formula & symmetry & case & functional & remark & result & experiment \\
\hline
ZrSiO4 & I41/amd & -4.5% uniaxial strain along [110], other dimensions held & PBEsol & - & one-third of the trace of the high-frequency dielectric tensor 4.207; static refractive index n(0) averaged over directions 2.051 & unstrained ZrSiO4 (zircon, I41/amd): electronic permittivity = 3.84 (at optical frequencies, approximate), refractive index = 1.923 (at 589 nm, approximate) \\
SnGe3O8 & Cmmm & -3% uniaxial strain along [001] & PBE & doubtful & one-third of the trace of the high-frequency dielectric tensor 4.524; static refractive index n(0) averaged over directions 2.127 & - \\
TaSbO5 & Pm, No. 6 & +3.6% strain along the [010] axis, no transverse cell relaxation & PBE & doubtful & one-third of the trace of the high-frequency dielectric tensor 5.179; static refractive index n(0) averaged over directions 2.276 & - \\
gallium(III) phosphide (GaP) & R-3m, No. 166 & (0001) plane strained biaxially by +1.2% & PBEsol & doubtful & one-third of the trace of the high-frequency dielectric tensor 12.73; static refractive index n(0) averaged over directions 3.567 & unstrained GaP (F-43m): electronic permittivity = 9.036 (300 K), refractive index = 3.3 (at 1-2 THz) \\
Sn2S3Se & P3m1 & at 1.5 GPa & LDA & doubtful & one-third of the trace of the high-frequency dielectric tensor 10.84 & - \\
Ti2N2ClBr & Pmm2, No. 25 & - & PBE+D3(BJ) & doubtful & one-third of the trace of the high-frequency dielectric tensor 10.05; static refractive index n(0) averaged over directions 3.171 & - \\
Ruddlesden-Popper Ba2PbO4 & I4/mmm & - & LDA & - & one-third of the trace of the high-frequency dielectric tensor 5.304; static refractive index n(0) averaged over directions 2.303 & - \\
zinc-blende boron arsenide & - & - & PBEsol & - & one-third of the trace of the high-frequency dielectric tensor 9.873 & - \\
hafnium orthosilicate (HfSiO4) & Cmmm, No. 65 & P = 4.5 GPa & PBE & - & one-third of the trace of the high-frequency dielectric tensor 4.181 & HfSiO4 (phase not stated) at ambient pressure: electronic permittivity = 3.8 \\
ZrSiC2 & P63mc & - & r2SCAN+D3(BJ) & doubtful & one-third of the trace of the high-frequency dielectric tensor 12.27; static refractive index n(0) averaged over directions 3.503 & - \\
Cd2MgSeTe2 & Cm, No. 8 & +1.5% [010] uniaxial strain & PBEsol & doubtful & one-third of the trace of the high-frequency dielectric tensor 7.327; static refractive index n(0) averaged over directions 2.707 & - \\
Cd3ZnS2Se2 & Cmm2 & - & PBEsol & doubtful & one-third of the trace of the high-frequency dielectric tensor 7.152; static refractive index n(0) averaged over directions 2.674 & - \\
zinc-blende cadmium(II) sulfide & - & P = 2 GPa & PBEsol & doubtful & one-third of the trace of the high-frequency dielectric tensor 6.385; static refractive index n(0) averaged over directions 2.527 & CdS (hawleyite, F-43m) at ambient pressure: refractive index = 2.5 (at 589 nm); CdS (zincblende, F-43m) at ambient pressure: electronic permittivity = 5.27 \\
ordered In0.5Sc0.5N & P3m1, No. 156 & P = 12 GPa & PBEsol & doubtful & one-third of the trace of the high-frequency dielectric tensor 7.592 & - \\
alpha-cristobalite silicon dioxide & - & (100) plane strained biaxially by +2% & PBE & - & one-third of the trace of the high-frequency dielectric tensor 2.195 & unstrained SiO2 (P43212): electronic permittivity = 2.202 (along c) \\
InAlSc4N6 & Pm, No. 6 & - & r2SCAN & doubtful & one-third of the trace of the high-frequency dielectric tensor 8.044 & - \\
ordered Ge0.5Si2.5N4 & I-4, No. 82 & - & r2SCAN+D3(BJ)-ATM & - & one-third of the trace of the high-frequency dielectric tensor 4.516; static refractive index n(0) averaged over directions 2.125; birefringence Δn (ne − no) 0.002 & - \\
magnesium silicon nitride (MgSiN2) & R3m, No. 160 & (0001) plane strained biaxially by +3% & PBE & doubtful & one-third of the trace of the high-frequency dielectric tensor 5.051 & - \\
ordered Cd0.5Zn0.5S & R3m, No. 160 & - & PBE & doubtful & one-third of the trace of the high-frequency dielectric tensor 6.145 & - \\
ordered Mg0.75Zn0.25O & Cmmm, No. 65 & (001) plane strained biaxially by +2.4% & r2SCAN & - & one-third of the trace of the high-frequency dielectric tensor 3.401 & - \\
beta-lithium nitride & P63/mmc, No. 194 & - & PBE & - & one-third of the trace of the high-frequency dielectric tensor 5.335; static refractive index n(0) averaged over directions 2.310; birefringence Δn (ne − no) 0.171 & Li3N (P6/mmm): refractive index = 2.12 (at 589 nm) \\
B4 zinc(II) oxide & - & - & PBEsol & doubtful & one-third of the trace of the high-frequency dielectric tensor 5.713 & electronic permittivity = 3.7 (wurtzite, 298 K) \\
rhombohedral potassium niobium oxide & - & - & PBEsol & - & one-third of the trace of the high-frequency dielectric tensor 5.575 & KNbO3 (Amm2): electronic permittivity = 4.5 (single crystal, at 1060 nm, square of refractive index at 1.06 um) \\
PtRb2C2 & P-3m1, No. 164 & at the lattice parameters of K2PtC2 & PBE & doubtful & one-third of the trace of the high-frequency dielectric tensor 7.258; static refractive index n(0) averaged over directions 2.694 & - \\